Formula & Symmetry & Case & Functional & Volume [Å³ per atom] & experiment \\
\hline
trigonal Te & #152 & under biaxial strain of +1.5% in the (10-10) plane & MS2 & 32.9 & unstrained Te (P3221): volume 33.77 Å³/atom (diffraction) \\